rhombohedral ordered Ga0.5Al0.5N (R3m, #160), external pressure of 1.5 GPa
functional: DFT (PBEsol)
volume per atom: 10.8 Å^3/atom

PtNi3Al4 (P4/mmm)
functional: DFT (PBEsol)
volume per atom: 12.4 Å^3/atom

delta-MoN (P63mc, #186), -3% strain along [1-100], no Poisson relaxation
functional: r2SCAN meta-GGA
remark: doubtful: the cells may differ in a second way, such as a distortion that only some of them made, so their differences needn't come from the stated change
average nearest-neighbor distance ⟨d_NN⟩: 2.140 angstrom
shortest Mo–neighbor distance in the first coordination shell: 2.123 angstrom
longest center-to-vertex distance in the Mo coordination polyhedron: 2.206 angstrom

monoclinic FeHO2 (C2/c, #15)
functional: DFT (PBEsol)
volume per atom: 8.6 Å^3/atom
lab value: FeHO2 (Cmc21): volume = 9.32 Å³/atom (diffraction)